Calculated properties

lithium palladium oxide Li₂PdO₂ in Immm, no. 71, +3% biaxial strain in the (100) plane, other dimensions held; PW91; theoretical smallest direct gap 1.609 eV
rutile (TiO₂); GW (G0W0@PBE); theoretical bandgap 3.09 eV [experiment: band gap 3.0 eV (rutile)]
Dy-Ni-Pb compound DyNiPb₄ in Cmcm, no. 63; DFT (PBE); E_f -0.08 eV per atom
B2 RuGa in Pm3̄m, no. 221; DFT (PBE); theoretical density 10.21 g/cc; mean distance to the closest neighbouring atom 2.623 Å; cell length a 3.029 Å; avg. NN distance at the Ru site (8 neighbors) 2.623 Å [experiment: a = 3.01 Å (diffraction)]
CuSbTe₂ in R3̄m, no. 166; DFT (PBE); E_f -0.01 eV per atom
Ga₂NP in P6̄m2, no. 187; PBE+D3(BJ); average volume per atom 17.3 A^3/atom
Lu-Rh-Co compound LuRhCo in Imma, no. 74; RPBE (remark: doubtful: it includes the strain energy of another functional's geometry); E_f -0.45 eV per atom
1T-CoTe₂; rev-vdW-DF2 (remark: without LO-TO splitting); top zone-centre optical mode 216 1/cm
Yb-Mg-Bi compound YbMg₂Bi₂ in P3̄m1, no. 164, +2.4% biaxial strain in the (0001) plane, other dimensions held; SevenNet-0 (machine-learned potential); total energy per atom referenced to zero strain 6.194 meV per atom; avg. in-plane stress (+ = tension) 1.281 GPa
platinum palladium nickel silicide Pt₂PdNiSi₄ in Pm, no. 6; WC; mean density of states in a window of roughly ±0.2 eV centred on E_F 0.259 states/eV per atom
rubidium strontium iodide RbSrI₃ in Pnma, no. 62; RPBE; theoretical bandgap 3.80 eV
cubic SrTiO3 in Pm-3m, +1% biaxial strain in the (001) plane; r2SCAN meta-GGA; theoretical smallest direct gap 2.684 eV [experiment: unstrained SrTiO3 (cubic perovskite, Pm-3m): smallest direct gap 3.75 eV]